Crystal, Symmetry, Case, Functional, Remark, Result, experiment
AuCuO, P2_1/m, -0.5% biaxial strain in the (100) plane, HSEsol, -, computed minimum direct band gap 1.433 eV, -
Li3O4P, Pnma, +3% biaxial strain in the (010) plane, PET-OMAD-S (machine-learned potential), -, E_strain 6.073 meV atom⁻¹; average of the two in-plane principal stresses (tension taken as positive) 3.288 GPa, -
Hf2C, P-3m1, on the lattice of Ta2C, WC, -, D(E) averaged from about 0.2 eV below to about 0.2 eV above EF 0.548 states/eV per atom; average vF 3.584 10⁵ m/s, -
AlCoFeTi, F-43m, -, r²SCAN, -, K0 207 GPa, -
Ti2Te3, R-3, +1.5% biaxial strain in the (10-10) plane, PET-OMat-S (machine-learned potential), -, mean atomic volume 26.1 Å3/atom, -
Br6MoTl, Fm-3m, -, GGA-PBEsol, -, E_form -0.62 eV per atom, -
CCl4, Cmc21, -, SevenNet-0+D3(BJ) (machine-learned potential), doubtful: it relaxed to a cell whose proportions differ from the given one's by over 8%, mean atomic volume 26.3 Å3/atom, -
Al2Se4Zn, R-3m, +3% biaxial strain in the (0001) plane, r²SCAN+D3(BJ), -, electron band mass 0.18 m0, -
Al2Mn3PdZr2, P3m1, -, r²SCAN, -, mean atomic volume 17.4 Å3/atom, -
MoTiV4, F-43m, -, OFR2, -, D(E) averaged from about 0.2 eV below to about 0.2 eV above EF 1.678 states/eV per atom, -
Cd3HgS4, Pmm2, -, DFT-LDA, -, computed minimum direct band gap 0.390 eV, -
Sc3Ga2N5, I-4m2, -1.2% biaxial strain in the (001) plane, r²SCAN, -, (001) out-of-plane strain 1.449 %, -
Co5CuRu, I4mm, -, GGA-PBEsol, -, density 9.950 g cm⁻³; mean nearest-neighbour distance 2.445 Å; a-axis lattice constant 2.521 Å; lattice constant c 24.12 Å; average distance from the Ru site to its 12 nearest neighbors 2.524 Å, -
Co4CrGa3, P4/mmm, -, PET-OMat-S (machine-learned potential), -, G_Hill 75.48 GPa; modulus of elasticity (Hill average) 198.3 GPa; single-crystal elastic constant C11 235.9 GPa; single-crystal elastic constant C12 153.3 GPa; single-crystal elastic constant C13 145.8 GPa; single-crystal elastic constant C33 232.1 GPa, -
HfO6Sc2Zn, P-6m2, -, DFT-LDA, doubtful: the gap is so narrow that the bands may be crossed or inverted, computed minimum direct band gap 0.184 eV, -
Hf5TaSiC3, P3m1, -, revTPSS, -, E_form -0.61 eV per atom, -
O3SrTa, I4/mcm, +0.5% uniaxial strain along [110], SevenNet-l3i5 (machine-learned potential), -, E_strain 0.278 meV atom⁻¹; uniaxial stress (tension positive) 1.339 GPa, -
Al2GaPAs2, Imm2, +6.75% shear strain between [100] and [001], GGA-PBEsol, doubtful, "orientationally averaged electronic relative permittivity εr,∞ 10.26; static refractive index n(0) averaged over directions 3.204", -
In4SiTi5, P4/mmm, -, MACE-MPA-0 (machine-learned potential), -, single-crystal elastic constant C44 79.04 GPa; Poisson's ratio (Voigt–Reuss–Hill average) 0.296; longitudinal wave speed cL in a polycrystal 5.010 km/s; polycrystalline shear wave velocity 2.697 km/s; Debye temperature from elastic constants 340.7 K, -
MgMnPtRh, F-43m, -, HSE, -, single-crystal elastic constant C44 94.98 GPa; highest spin magnetic moment among all atomic sites 4.317 μ_B; Poisson's ratio (Voigt–Reuss–Hill average) 0.279; longitudinal wave speed cL in a polycrystal 4.852 km/s; polycrystalline shear wave velocity 2.686 km/s; Debye temperature from elastic constants 362.1 K, -
CoCu, Pmma, -, GGA-PBEsol, -, net spin moment 0.82 Bohr magnetons per atom, -
SV, P6_3mc, -, GGA-PBEsol, -, mean atomic volume 18.8 Å3/atom, SV (P63/mmc): volume 14.21 Å³/atom (diffraction)
AtBr2I, Cmc2_1, -, TASK, doubtful, electron band mass 0.43 m0, -
Ag2CdSe3SiTe, Cm, -, HSE, -, E_form -0.42 eV per atom, -
In2O7Si2, C2/m, -1.6% uniaxial strain along [001], DFT-LDA, -, computed band gap 2.77 eV, -
As2BaHfO8, P-3m1, -, r²SCAN, -, density 5.075 g cm⁻³; mean nearest-neighbour distance 1.813 Å; a-axis lattice constant 5.489 Å; average distance from the As site to its 4 nearest neighbors 1.686 Å, -
C10F8, P21/c, -, rVV10, -, E_form -0.83 eV per atom, -
Hf2OTi, Cc, -, r²SCAN, -, mean atomic volume 16.0 Å3/atom, -
La3RuSn, Pm-3m, -, PET-OMat-S (machine-learned potential), -, G_Hill 19.62 GPa; modulus of elasticity (Hill average) 51.98 GPa; single-crystal elastic constant C11 76.49 GPa; single-crystal elastic constant C12 35.87 GPa; single-crystal elastic constant C44 19.18 GPa; Poisson's ratio (Voigt–Reuss–Hill average) 0.325, -
SiZr2, I4/mcm, -, HSE, -, D(E) averaged from about 0.2 eV below to about 0.2 eV above EF 0.386 states/eV per atom, -
Ga5Al2Sb7, I-4m2, +2.4% uniaxial strain along [001], GGA-PBEsol, -, mean atomic volume 29.0 Å3/atom, -
Ag2Al3Cu, P3m1, -, PET-MAD-S 1.6 (machine-learned potential), -, K0 98 GPa, -